DFT results

compound & symmetry & case & method & remark & volume [Å³/atom] & observed \\
\hline
1T-SiTe2 & P-3m1, no. 164 & uniaxially strained by -1% along [11-20] & BEEF-vdW & - & 29 & - \\
BiMgO3 & R-3, no. 148 & -1% (10-10) biaxial strain & HISS & - & 13 & - \\
Pb3Se4 & Pbam, no. 55 & - & GGA-PBEsol & doubtful: it relaxed to a cell whose proportions differ from the given one's by over 8% & 28 & - \\
TiPbK2Te4 & P2/m, no. 10 & - & SevenNet-0 (machine-learned potential) & - & 35 & - \\
CuCoWTi & Pmmm, no. 47 & uniaxially strained by +2% along [001] & OFR2 & - & 13 & - \\
Sn2Cu & Fm-3m, no. 225 & - & MS-B86bl & - & 22 & - \\
TiGeAs & P4/nmm, no. 129 & - & MACE-MPA-0 (machine-learned potential) & - & 17 & - \\
BiSnIn2Ag & P3m1, no. 156 & - & MACE-MPA-0 (machine-learned potential) & - & 29 & - \\
Fr6Te2SeS & P3, no. 143 & - & GGA-PBEsol & - & 47 & - \\
NaCuS & F-43m & - & GGA-PBEsol & - & 17 & - \\
ordered Ta0.5Nb0.5 & Cmme, no. 67 & - & MS-PBEl & - & 18 & - \\
ZnMg2I6 & C2/m, no. 12 & - & r2SCAN+D4 & - & 34 & - \\
Zn5AlV2 & C222, no. 21 & - & GGA-PBEsol & - & 14 & - \\
Ga4Zn2InMgBa2 & C222, no. 21 & - & WC & - & 23 & - \\
rhombohedral graphite (C) & R-3m & at 1.5 GPa & r2SCAN+rVV10 & - & 8 & C (R-3m) at ambient pressure: volume 8.74 Å³/atom (diffraction) \\
Nb3K2CsO9 & P3m1, no. 156 & - & r²SCAN & - & 14 & - \\
wolframite NbInO4 & - & - & WC & - & 12 & volume 11.96 Å³/atom (diffraction) \\
TlAlPAs & R3m & - & rev-vdW-DF2 & - & 26 & - \\
Ir4CaSrGe4 & Cmmm, no. 65 & +1% (001) biaxial strain & SCAN & - & 18 & - \\
Zn2GeSiN4 & I-42m & -2% uniaxial strain along [001] & optB86b-vdW & - & 11 & - \\
GaB4P4Sb & Imm2, no. 44 & - & r2SCAN+SOC & - & 14 & - \\
YSc2GaN4 & Cmmm & - & PET-OMat-S (machine-learned potential) & - & 12 & - \\
PtRh2Hf & P4/mmm, no. 123 & - & r²SCAN & - & 15 & - \\
YAu2Si2 & I4/mmm & - & DFT-LDA & - & 18 & - \\